Calculated properties

At the vdW-DF-cx level, Ta-site In in TaNbSSe₃ (space group P3m1) (substitution level 1/4) shows an electronic density of states near the Fermi level (within about 0.4 eV) of 0.593 states/eV per atom. At the LAK level, Ti-site Zr in Hf₃TiN₄ (space group Pm-3m) (substitution level 1/4) (remark: doubtful: it includes the strain energy of another functional's geometry) shows a substitution energy of 0.01 eV. According to WC, the (100) face of PtAuSn₈ (space group C222) (film thickness 9.7 Å) (remark: doubtful: it includes the strain energy of another functional's geometry) has a surface energy σ of 0.83 J/m^2. At the PBEsol level, Ge₃Si₃N₈ (space group P31c) shows a static dielectric constant ε0 of 8.8. According to r2SCAN+rVV10, a sheet of Bi2Sb2SeTe5 has a CBM depth below vacuum of 4.37 eV. According to PBE, the (010) face of palladium diselenide (PdSe₂) (space group Pa-3) (film thickness 12.5 Å) has a work function Φ of 4.87 eV. In experiments on PdSe2 (puckered pentagonal layered, Pbca), the work function is 4.88 eV (film, 20 layers, Kelvin probe force microscopy). According to PBEsol, Nb₄N₅ (space group I4/m) has an electronic density of states near the Fermi level (within about 0.2 eV) of 0.209 states/eV per atom. According to PBEsol, the (110) face of CrCo₂ (space group I4/mmm) (film thickness 10.4 Å) (remark: doubtful) has a mean nearest-neighbor separation of 2.387 Å, a slab thickness between the outermost nuclei of 8.503 Å and a smallest interatomic separation of 2.360 Å.